Sc3Ir2Cu (Cmmm)
functional: r²SCAN
cell volume per atom: 16.7 Å³ per atom

cesium erbium silver telluride CsEr₂Ag₃Te₅ (Cmcm)
functional: HSEsol
cell volume per atom: 30.0 Å³ per atom
observed: volume 30.75 Å³/atom (293 K, diffraction)

CuGeAsS (Pca2₁)
functional: r2SCAN+rVV10
cell volume per atom: 19.8 Å³ per atom

scandium vanadium oxide Sc₃VO₆ (R-3)
functional: r²SCAN
cell volume per atom: 11.5 Å³ per atom

intermetallic MnCoAl₂ (I4/mmm)
functional: r²SCAN
cell volume per atom: 12.5 Å³ per atom

BaGeO3 (P212121)
functional: r²SCAN
cell volume per atom: 17.1 Å³ per atom

nickel oxide Ni₂O₃ (R-3c)
functional: r²SCAN
cell volume per atom: 8.9 Å³ per atom

cadmium beryllium selenide CdBeSe₂ (Pna2₁)
functional: r²SCAN
cell volume per atom: 22.2 Å³ per atom

intermetallic MnNi₂ (Cmmm)
functional: r²SCAN
cell volume per atom: 11.5 Å³ per atom

Li2ZnSe2 (P3m1)
functional: r²SCAN
cell volume per atom: 19.1 Å³ per atom

In2C4As2N2H16Se7 (C2/c)
functional: r2SCAN+rVV10
cell volume per atom: 15.1 Å³ per atom

AlGeTe3 (R-3)
functional: r2SCAN+D4
cell volume per atom: 29.8 Å³ per atom